{"compound": "cubic TiCoLa₂O₆", "space_group": "Fm3̄m, no. 225", "method": "PBEsol", "V/N [Å³/atom]": 11.4}
{"compound": "monoclinic Co₃MnLi₄O₈", "space_group": "P2/m, no. 10", "method": "PET-OMat-S (machine-learned potential)", "V/N [Å³/atom]": 8.5}
{"compound": "rhombohedral Pt₄GeSi₃", "space_group": "R3m, no. 160", "method": "SevenNet-l3i5 (machine-learned potential)", "V/N [Å³/atom]": 15.4}
{"compound": "hexagonal Re₃P₂S₃", "space_group": "P6̄2m, no. 189", "method": "PBEsol", "V/N [Å³/atom]": 14.7}
{"compound": "rhombohedral Al₂Hf₅C₃", "space_group": "R3̄m, no. 166", "method": "PET-OMAD-S (machine-learned potential)", "V/N [Å³/atom]": 15.5}
{"compound": "hexagonal BiAu₂", "space_group": "P6₃/mmc, no. 194", "system": "under 0.5 GPa", "method": "r²SCAN", "V/N [Å³/atom]": 21.8, "experiment": "BiAu2 (Fd-3m) at ambient pressure: volume 20.87 Å³/atom (diffraction)"}
{"compound": "orthorhombic ZrHf₂GeO₈", "space_group": "Amm2, no. 38", "method": "SevenNet-0 (machine-learned potential)", "V/N [Å³/atom]": 11.4}
{"compound": "orthorhombic Zr₂CaBaO₆", "space_group": "Imm2, no. 44", "method": "rigid-ion Morse (force field)", "V/N [Å³/atom]": 14.0}
{"compound": "wurtzite CdSe", "space_group": "P63mc", "method": "PET-OMAD-S (machine-learned potential)", "V/N [Å³/atom]": 28.2, "experiment": "volume 28.05 Å³/atom (diffraction)"}
{"compound": "InP", "method": "PBE+D3(BJ)", "V/N [Å³/atom]": 25.6, "experiment": "volume 25.03 Å³/atom (diffraction)"}
{"compound": "monoclinic NiPtIr₂Si₄", "space_group": "Pm, no. 6", "method": "PET-OMat-S (machine-learned potential)", "V/N [Å³/atom]": 14.2}
{"compound": "hexagonal YGdN₂", "space_group": "P6̄m2, no. 187", "system": "under 5 GPa", "method": "PET-OMat-S (machine-learned potential)", "V/N [Å³/atom]": 17.0}
{"compound": "SiSn", "space_group": "Pm-3m", "method": "PET-OMat-S (machine-learned potential)", "V/N [Å³/atom]": 21.5}
{"compound": "orthorhombic Ga₃Ni₅", "space_group": "Cmmm, no. 65", "system": "+2% [001] uniaxial strain", "method": "PBEsol", "V/N [Å³/atom]": 11.5, "experiment": "unstrained Ga3Ni5 (Cmmm): volume 11.92 Å³/atom (diffraction)"}
{"compound": "rhombohedral FeRuBi₂O₆", "space_group": "R3, no. 146", "method": "PET-OMat-S (machine-learned potential)", "V/N [Å³/atom]": 13.2}
{"compound": "monoclinic PtVHf₂Si₄", "space_group": "Pm, no. 6", "method": "PBEsol", "V/N [Å³/atom]": 15.7}
{"compound": "LiBiCl4", "space_group": "C2/m", "method": "optB88-vdW", "V/N [Å³/atom]": 25.0}
{"compound": "monoclinic Mo₂LiNaO₄", "space_group": "C2/m, no. 12", "system": "biaxially strained by +0.8% in the (100) plane", "method": "PBEsol", "V/N [Å³/atom]": 9.9}
{"compound": "hexagonal GaBNSb", "space_group": "P6̄m2, no. 187", "method": "PBE+D3(BJ)", "V/N [Å³/atom]": 18.3}
{"compound": "cubic Pt₂Sr", "space_group": "Fd3̄m, no. 227", "method": "PBE", "V/N [Å³/atom]": 20.4}
{"compound": "rhombohedral Ga₃AlO₆", "space_group": "R3, no. 146", "system": "biaxially strained by -1% in the (0001) plane", "method": "PBE", "V/N [Å³/atom]": 9.6}
{"compound": "hexagonal TaGe", "space_group": "P6₃/mmc, no. 194", "method": "rSCAN", "V/N [Å³/atom]": 21.8}
{"compound": "tetragonal ZnO", "space_group": "P4₂/mnm, no. 136", "system": "+2% [001] uniaxial strain", "method": "PBE", "V/N [Å³/atom]": 13.0, "experiment": "unstrained ZnO (P63mc): volume 11.90 Å³/atom (298 K, diffraction)"}
{"compound": "rhombohedral Li₂GeMoO₆", "space_group": "R3̄, no. 148", "system": "under 8 GPa", "method": "PBEsol", "V/N [Å³/atom]": 9.1}